Simulation summary

Within HISS, Al₃BN₂P₂ (P4̄m2) (biaxial ε_∥ = +2.4%, (001) plane) (remark: without LO-TO splitting) is found to have a highest zone-center phonon of 749 cm⁻¹. Within PBEsol, Pb₃SrNb₂O₉ (P3̄m1) (remark: without LO-TO splitting) is found to have a highest zone-center phonon of 845 cm⁻¹. ilmenite-type LiNbO3 (R-3) (-1% biaxial strain in the (11-20) plane) was studied in PBEsol (remark: without LO-TO splitting), where its highest zone-center phonon equals 776 cm⁻¹. In experiments on unstrained LiNbO3 (R-3), the highest zone-centre phonon is 738 cm⁻¹ (powder, Raman scattering). Within r2SCAN, Ti2CuGe (P4/mmm) (remark: without LO-TO splitting) is found to have a highest zone-center phonon of 328 cm⁻¹. Cs₂SiGeH₆ (Pm) (cell parameters taken from Rb₂SiGeH₆) was studied in r2SCAN (remark: without LO-TO splitting), where its highest zone-center phonon equals 1981 cm⁻¹. SnGeSiO₆ (P312) (biaxial ε_∥ = -3%, (0001) plane) was studied in PBEsol (remark: without LO-TO splitting), where its highest zone-center phonon equals 792 cm⁻¹. Within LDA, ordered Ga₀.₅Al₀.₅As (R3̄m) (remark: without LO-TO splitting) is found to have a highest zone-center phonon of 236 cm⁻¹. Within r2SCAN, Mg₂Be₂SSe₃ (P3m1) (remark: without LO-TO splitting) is found to have a highest zone-center phonon of 589 cm⁻¹. Within r2SCAN, La₂ZrScGe₂ (Immm) (at p = 2 GPa) (remark: without LO-TO splitting) is found to have a highest zone-center phonon of 244 cm⁻¹. MnCo₂Pd (P4mm) (at p = 3 GPa) was studied in PET-OMat-S (machine-learned potential) (remark: without LO-TO splitting), where its highest zone-center phonon equals 261 cm⁻¹. YAl2ScO6 (P1) was studied in SevenNet-0 (machine-learned potential) (remark: without LO-TO splitting), where its highest zone-center phonon equals 739 cm⁻¹. Ag7Cu (Fmmm) was studied in WC (remark: without LO-TO splitting), where its highest zone-center phonon equals 193 cm⁻¹. Within PBEsol, AlB₄P₄Sb (I4̄) (remark: without LO-TO splitting) is found to have a highest zone-center phonon of 730 cm⁻¹. Within r2SCAN, HfGeS₄ (I4₁/a) (remark: without LO-TO splitting) is found to have a highest zone-center phonon of 407 cm⁻¹. Within rev-vdW-DF2, Hf₂TiTe₆ (P3̄m1) (remark: without LO-TO splitting) is found to have a highest zone-center phonon of 243 cm⁻¹. Cu₂PbTe₃ (Imm2) was studied in rev-vdW-DF2 (remark: doubtful: the pseudopotential, basis or grid may have caused an error; without LO-TO splitting), where its highest zone-center phonon equals 221 cm⁻¹.